DFT results

According to TPSS, NbCr2Si6 in C222 (+1% biaxial strain in the (001) plane) has a density of states within about 0.2 eV of the Fermi level of 0.435 states/eV per atom.
According to DFT-PBE, YRbS<sub>2</sub> in R-3m (+1% (11-20) biaxial strain) has a strain normal to the (11-20) plane of -0.521 %.
At the DFT-PBE level, Al<sub>3</sub>In<sub>3</sub>Sc<sub>2</sub>N<sub>8</sub> in Cmm2 (+2.25% [100]/[001] shear strain) shows a calculated smallest direct gap of 1.546 eV.
According to DFT (LDA), fcc Cu has a volume of 10.9 Å³ per atom. Measurements on it find a volume of 11.50 Å³/atom (diffraction).
According to HSE06@PBE, Ca2In2O5 in Ima2 (-1% biaxial strain in the (001) plane) has a calculated smallest direct gap of 2.319 eV.
According to revTPSS, Ge<sub>3</sub>Si<sub>11</sub> in R3m (remark: doubtful: the gap is so narrow that the bands may be inverted) has a hole mass (harmonic mean over directions) of 0.202 m_e.
According to HSE06@PBE, AlGa<sub>4</sub>InN<sub>6</sub> in Cm ([100] axis strained uniaxially by +1%) has a calculated smallest direct gap of 2.870 eV.
At the DFT-PBE level, SnGeSi in Cm shows a formation energy of 0.07 eV per atom.
At the DFT-PBEsol level, wurtzite HgS in P6<sub>3</sub>mc (remark: without LO-TO splitting) shows a highest zone-center phonon frequency of 284 cm⁻¹. In experiments on HgS (P3121), the highest zone-centre phonon is 342 cm⁻¹ (Raman and infrared spectroscopy).
According to rSCAN, Pt<sub>2</sub>FeMo in Pmmm has a net magnetic moment of 0.00 μB per atom.
At the BLYP+D3 level, wurtzite GaP in P63mc shows a volume of 21.5 Å³ per atom. Measurements on GaP (F-43m) find a volume of 20.24 Å³/atom (diffraction).
At the DFT (LDA) level, Zn2NCl in P3m1 (+1% biaxial strain in the (0001) plane) shows a lowest optical phonon at the zone centre (negative if imaginary) of 76.69 cm⁻¹.
According to DFT-PBEsol, SnSi<sub>4</sub> in R3m (+1.2% (0001) biaxial strain) has a lattice constant a of 4.040 Å, a lattice constant c of 48.88 Å, a density of 3.332 g/cm³, a mean distance to the nearest neighbour of 2.401 Å, a shortest distance from Sn to its first shell of neighbours of 2.526 Å and a longest distance from Sn to its first shell of neighbours of 2.595 Å.
According to HSEsol, wurtzite InAs in P63mc has a calculated band gap of 0.40 eV. Experimentally, InAs (wurtzite, P63mc) has a band gap of 0.44 eV (nanostructure, 300 K, polarized photocurrent spectroscopy).
According to PW91, CuBaP in P6<sub>3</sub>/mmc has a density of states within about 0.2 eV of the Fermi level of 0.184 states/eV per atom.
At the MACE-MPA-0 (machine-learned potential) level, In<sub>2</sub>PSb in P-4m2 (P = 3 GPa) shows a volume of 29.5 Å³ per atom.